Computed values

Crystal	Space group	System	measured	Theory	Computed minimum direct energy gap [eV]
(10$\bar{1}$0)-oriented wurtzite ZnSe surface	-	6.9 Å thick film	bulk ZnSe (wurtzite, P63mc): band gap 2.8 eV	HSE06@PBE	2.862
AlBN2	R3m	(11-20) surface, 4.3 Å film	-	HSE06@PBE	2.463
NbNaS$_2$	P6$_3$/mmc, No. 194	-	-	HSE06@PBE	1.834
Cd$_2$BaP$_2$	P$\bar{3}$m1, No. 164	-	band gap 1.46 eV (powder, photoluminescence)	HSE06@PBE	1.395
PbSeO$_3$	P2$_1$/m, No. 11	2D form, 2L	bulk PbSeO3 (P21/m): band gap 3.17 eV	HSE06@PBE	4.420
Cd₃SSeTe (1 0 0) surface	Imm2	6.6 Å thick	-	PBE0@PBE	2.644
Ga3P2As	P3m1	(11-20) surface, 3.9 Å film	-	PBEsol+D3	1.930
AsSbSeTe$_2$	R3m, No. 160	2D form, 3L	-	HSE06@PBE	0.660
(11$\bar{2}$0)-oriented AlScO$_3$ surface	R3c, No. 161	10.1 Å thick film	-	vdW-DF-C09	3.886
(010)-oriented GeSi$_7$ surface	Cmm2, No. 35	H-passivated thin film, t = 9.5 Å	-	DFT (PBEsol)	0.893
wurtzite ZnTe	P6$_3$mc, No. 186	-	ZnTe (P63mc): band gap 2.3 eV (nanostructure, micro-photoluminescence of single nanowires at room temperature)	DFT (LDA)	0.919
BP	P6$_3$/mmc, No. 194	2D form, 5L	BP (F-43m): smallest direct gap 4.25 eV (film, photo- and electroreflectance)	hybrid DFT (HSE06)	0.375